Computed values

r2SCAN+rVV10 gives CeThO4 (space group P-3m1) a volume per atom of 13.9 Å^3/atom.

DFT (r2SCAN) gives the NiPtGe(112) surface (space group P4/nmm) (no spin) a surface energy per unit area of 1.44 J/m^2.

DFT (r2SCAN) predicts that SrCuSi (space group Immm) has a formation energy from the elements of -0.35 eV per atom.

PBE0 predicts that Li47TcO23N (space group Pm) has a calculated electronic band gap of 3.36 eV.

hybrid DFT (HSE06) gives YZnAsO (space group R-3m) a net magnetization of 0.00 μB per atom.

DFT (r2SCAN) gives Nb6Si2O11 (space group R-3m) a formation energy from the elements of -2.48 eV per atom.

the study of adsorption in BEEF-vdW (on RPBE's structures) predicts that the Cu3AsTe4(111) surface (space group P-43m) (slab: large) has a σ_BEEF-vdW(ΔE_ads(H)) of 0.07 eV, a BEEF-vdW ensemble standard deviation of the CO adsorption energy of 0.13 eV and a standard deviation of E_ads(H) − E_ads(CO) over the BEEF-vdW ensemble of 0.14 eV.

DFT (r2SCAN) gives a H interstitial (H_{i}) in Y16Pt7Ge8 (space group Pm) a binding energy Eb of one inserted H atom of 0.97 eV, an effective volume of one added hydrogen atom of 0.4 Å3 and a ΔM_tot of the cell on adding one H atom of -0.85 μ_B.

hybrid DFT (HSE06) predicts that Bi5InO6(NO3)4F2 (space group P2) has a calculated smallest direct gap of 4.05 eV and a calculated E_gap with SO coupling of 3.29 eV.

DFT (r2SCAN) predicts that Pt19Ag6Au5B4 (space group Cm) has a crystal density of 17.45 g/cc, an energy relative to competing phases of 34 meV per atom, a cohesive energy of the solid of 5.04 eV per atom and a Fermi-level density of states of 0.36 per eV per atom.

a hydrogen-like model (on r2SCAN+rVV10's band mass) gives a H interstitial (H_{i}) in Hg2Cd3SeS4 (space group I-4m2) (remark: a hydrogen-like estimate) a distance of the deepest charge transition level from the closer band edge of 0.01 eV and a donor transition level below the conduction band minimum of 0.01 eV.

r2SCAN+rVV10 predicts that CsPd2Sb (space group Pmmn) has a net magnetization of 0.00 μB per atom.

r2SCAN+rVV10 predicts that B1 lanthanum antimonide has a volume per atom of 34.8 Å^3/atom. When it is measured, the volume is 34.35 Å³/atom (diffraction).

hybrid DFT (HSE06) gives BaAu2O4 (space group Pnma) a calculated smallest direct gap of 3.82 eV.

DFT (r2SCAN) predicts that Cs2Sc5Th3As4Te6 (space group R-3m) has a B0 of 54 GPa.

DFT (r2SCAN) gives Ru2B3 (space group P6_3/mmc) a B0 of 316 GPa.

DFT (r2SCAN) predicts that MnRu3Ga4 (space group R-3m) has a volume per atom of 13.6 Å^3/atom.

DFT (r2SCAN) predicts that the Y2CSe(10-12) surface (space group P6_3/mmc) has a surface energy per unit area of 1.22 J/m^2.

DFT (r2SCAN) gives Pd30Zn4As (space group C2/m) (remark: the magnetic order is undecided) a maximum magnetic moment on an individual atom of 0.22 μ_B, a Js of 0.10 T, an abs((N_↑ − N_↓)/(N_↑ + N_↓)) at EF of 29 % and an energy change from FM to the most stable non-FM ordering of 0.0 meV per magnetic atom.

DFT (r2SCAN) gives the D022 titanium trialuminide(112) surface (space group I4/mmm) an electron work function of 4.21 eV.

rev-vdW-DF2 gives NaPtAsS2 (space group P2_1) a volume per atom of 21.9 Å^3/atom.

hybrid DFT (HSE06) gives KSr3N8 (space group P4/mmm) a calculated electronic band gap of 0.00 eV.

DFT (r2SCAN) gives HfNiAl (space group Imma) a root mean square Fermi velocity of 3.71 10⁵ m/s.

DFT (r2SCAN) predicts that RbHf7N8 (space group R-3m) has a crystal density of 11.90 g/cc, an energy relative to competing phases of 37 meV per atom, a cohesive energy of the solid of 6.97 eV per atom and a Fermi-level density of states of 0.21 per eV per atom.

optB86b-vdW predicts that RbK3Cu4Se4 (space group P-3m1) has a crystal density of 4.38 g/cc and an energy relative to competing phases of 6 meV per atom.

r2SCAN+U gives Sr7FeTa4V4O24 (space group P1) a maximum magnetic moment on an individual atom of 3.37 μ_B, a Js of 0.00 T and an energy change from FM to the most stable non-FM ordering of -17 meV per magnetic atom.

DFT (r2SCAN) gives KHf3TaSb2S12 (space group P2) a formation energy from the elements of -1.27 eV per atom.

DFT (r2SCAN) gives InZrN2 (space group R-3m) (no spin) a crystal density of 6.30 g/cc, a cohesive energy of the solid of 5.18 eV per atom and a Fermi-level density of states of 0.506 per eV per atom.

DFT (r2SCAN) gives the GeOs4Te7(11-23) surface (space group R3) a surface energy per unit area of 1.01 J/m^2.

DFT (PBEsol) predicts that ScIn3S6 (space group R3) has a shear modulus of 27 GPa and a Young's modulus E of 72 GPa.

hybrid DFT (HSE06) predicts that HfV2O6 (space group C2/m) has a formation energy from the elements of -2.93 eV per atom.

DFT (r2SCAN) gives the V3Be2Si(131) surface (space group Cmcm) an electron work function of 4.28 eV.